Calculations on cubic perovskite CsMgCl3 in Pm-3m with GW (G0W0@HSE06) yield a calculated energy gap of 7.4 eV. Measurements on CsMgCl3 (P63/mmc) find a band gap of 8.5 eV. Calculations on In₃MgBa in I4mm with PET-OMAD-S (machine-learned potential) yield a B0 of 35 GPa. Calculations on Pt3Ag2Cu in P-3m1 with WC yield a formation energy of -0.1 eV atom⁻¹. Calculations on Rb₃CsSe₂ in P4̄m2 with PBEsol yield an orientationally averaged effective hole mass (harmonic average) of 1.996 m₀, a shear modulus (VRH average) of 6.34 GPa, an isotropic Young's modulus in the Voigt–Reuss–Hill (VRH) scheme of 16.65 GPa, a single-crystal elastic constant C11 of 23.13 GPa and a single-crystal elastic constant C12 of 12.10 GPa. Calculations on W₂HfC₂ in R3̄m with PBEsol yield a B0 of 310 GPa. With r2SCAN, we obtain for SnCaF₆ in P312 (remark: without LO-TO splitting) a highest phonon wavenumber at q = 0 (without LO–TO splitting) of 595 cm-1. With HSE06, we obtain for SnSiC in P3̄m1 a formation energy of 0.6 eV atom⁻¹. With PET-OMAD-S (machine-learned potential), we obtain for PbSi₄C₃Ge₂ in Cm a softest optical mode frequency at q = 0 (negative if unstable) of 73.82 cm-1. With PBEsol, we obtain for Mo2Cr3Fe in R-3m (-1.5% uniaxial strain along [11-20]) a DOS within ~0.2 eV of EF of 1.426 states/eV per atom, an elastic strain energy of 2.402 meV per atom and a uniaxial stress (tension positive) of -4.399 GPa. Calculations on CuHf in P4/nmm with WC yield a DOS within ~0.2 eV of EF of 0.538 states/eV per atom and a mean carrier speed at the Fermi energy of 4.818 10⁵ m/s. Calculations on RhPdTi₂La in Fmm2 with mBEEF yield a DOS within ~0.4 eV of EF of 0.856 states/eV per atom and an enthalpy of mixing ΔH_mix from the I4/mmm end members LaTi₂Rh₂ and LaTi₂Pd₂ of -15.22 meV per atom. With HSE06, we obtain for GaSb₃STe₅ in R3m a DOS within ~0.2 eV of EF of 0.067 states/eV per atom. With PET-MAD-S 1.6+D3(BJ) (machine-learned potential), we obtain for CaSr₂BaTe₄ in P2/m a shear modulus (VRH average) of 21.98 GPa, an isotropic Young's modulus in the Voigt–Reuss–Hill (VRH) scheme of 55.04 GPa, a VRH Poisson's ratio of 0.252, a vL (polycrystal) of 3.704 km s⁻¹, an isotropic aggregate VS of 2.133 km s⁻¹ and a Debye temperature from elastic constants of 211.5 K. Calculations on NH₄At in Imm2 with PBEsol0 yield a calculated min. direct gap of 4.448 eV. Calculations on corundum vanadium sesquioxide in R3̄c ((112̄0) in-plane biaxial strain of -2%) with r2SCAN yield a net magnetization of 0.8 μB/atom. Calculations on PdK₄P₂S₈ in P1̄ with r²SCAN+rVV10 yield an atomic volume of 25 Å^3/atom.